With optPBE-vdW, we obtain for ScAgSSe (space group Cm) (remark: without LO-TO splitting) a highest zone-center phonon frequency of 289 cm⁻¹.
With rVV10, we obtain for Hf2TaReS4Se4 (space group C2/m) (remark: without LO-TO splitting) a highest zone-center phonon frequency of 320 cm⁻¹.
Calculations on In2AlNSb2 (space group P3m1) with DFT-PBEsol (remark: without LO-TO splitting) yield a highest zone-center phonon frequency of 666 cm⁻¹.
With vdW-DF2, we obtain for InVO4 (space group F-43m) (remark: without LO-TO splitting) a highest zone-center phonon frequency of 925 cm⁻¹. Measurements on InVO4 (Cmcm) find a highest zone-centre phonon of 918 cm⁻¹ (Raman).